DFT-LDA run on rock-salt NY [Fm-3m], -1% biaxial strain parallel to (111) finished: volume per atom = 14 Å3/atom; vs experimental value: unstrained NY (Fm-3m): volume = 14.50 Å³/atom (diffraction)
MACE-MPA-0 (machine-learned potential) run on TiMnTe8 [P422] (remark: doubtful: it relaxed to a cell whose proportions differ from the given one's by over 8%) finished: volume per atom = 30 Å3/atom
rev-vdW-DF2 run on InSnS3 [C2/m] finished: volume per atom = 25 Å3/atom
DFT (PBEsol) run on GeHf2NbSi2 [Cmmm] finished: volume per atom = 17 Å3/atom
HSE06 hybrid DFT run on gahnite (Al2O4Zn) finished: volume per atom = 9 Å3/atom; vs experimental value: volume = 9.44 Å³/atom (diffraction)
r2SCAN meta-GGA run on PdW4 [Fmmm] finished: volume per atom = 16 Å3/atom
DFT (PBEsol) run on AgAuBa2In [Pmmn] finished: volume per atom = 30 Å3/atom
MS-B86bl run on Al4CuNi [P3m1] finished: volume per atom = 14 Å3/atom
DFT (PBEsol) run on ordered Ba0.5Sr0.5ZrO3 [Fm-3m] finished: volume per atom = 14 Å3/atom
HSE06+D3(BJ) run on NbSe7TeW3 [P3m1], -1.5% uniaxial strain parallel to [1-100] finished: volume per atom = 20 Å3/atom
r2SCAN meta-GGA run on BaCu3O4 [Cmmm] finished: volume per atom = 15 Å3/atom; vs experimental value: volume = 14.80 Å³/atom (diffraction)
SevenNet-l3i5 (machine-learned potential) run on NaLi2Rh3S6 [R-3] finished: volume per atom = 17 Å3/atom
DFT-LDA run on HNaS [P21/m] finished: volume per atom = 16 Å3/atom
r2SCAN meta-GGA run on Zr2Ni12Si7 [P-3], -3.6% biaxial strain in the (11-20) plane finished: volume per atom = 12 Å3/atom
DFT (PBEsol) run on MnP-type ZrTe [Pnma], at 2 GPa finished: volume per atom = 23 Å3/atom; vs experimental value: ZrTe (Pnma) at ambient pressure: volume = 24.20 Å³/atom (293 K, diffraction)
SevenNet-l3i5 (machine-learned potential) run on BaGa4O7 [Pmn21], +1% biaxial strain parallel to (001) finished: volume per atom = 15 Å3/atom
HSE06 hybrid DFT run on GeIrNb [P-42m] finished: volume per atom = 18 Å3/atom; vs experimental value: GeIrNb (Pnma): volume = 15.52 Å³/atom (diffraction)
r2SCAN meta-GGA run on Sr2ScInTe4 [P2/m] finished: volume per atom = 34 Å3/atom
SevenNet-0 (machine-learned potential) run on Br3F3K2S [Fmm2] (remark: doubtful: it relaxed to a cell whose proportions differ from the given one's by over 8%) finished: volume per atom = 27 Å3/atom
r²SCAN+SOC run on TaW2 [P63/mmc] finished: volume per atom = 17 Å3/atom
r²SCAN+D3(BJ) run on ordered InTe0.25Se0.25S0.5 [P1], 60% unlike-species pairs, Cm ordering finished: volume per atom = 30 Å3/atom
r2SCAN meta-GGA run on FePdPt4Sb [P4/mmm] finished: volume per atom = 17 Å3/atom
EAM (force field) run on Pt5Cu [P4/mmm] finished: volume per atom = 14 Å3/atom
DFT (PBEsol) run on AuBaCeTe3 [Cmcm] finished: volume per atom = 32 Å3/atom
PET-OMAD-S (machine-learned potential) run on As2Ga2InP [P3m1], -3% biaxial strain parallel to (0001) finished: volume per atom = 23 Å3/atom
SevenNet-l3i5 (machine-learned potential) run on SSc2Y [R-3m] finished: volume per atom = 24 Å3/atom
r2SCAN meta-GGA run on InGaAs2 [Pmm2] finished: volume per atom = 21 Å3/atom
DFT (PBEsol) run on AlH5Na2 [P4/mmm], +3.6% biaxial strain parallel to (110) finished: volume per atom = 12 Å3/atom
r²SCAN+rVV10 run on 1T-WS2 [P-3m1] finished: volume per atom = 18 Å3/atom; vs experimental value: WS2 (R3m): volume = 17.74 Å³/atom (diffraction)
r2SCAN meta-GGA run on Nb3Mo13 [Amm2], at 20 GPa finished: volume per atom = 15 Å3/atom
BEEF-vdW run on Co3Pt5 [P4/mmm] finished: volume per atom = 14 Å3/atom
r²SCAN+D3(BJ) run on ordered In0.875Ga0.125Te0.375Se0.625 [P3m1], +1.5% biaxial strain parallel to (0001) finished: volume per atom = 32 Å3/atom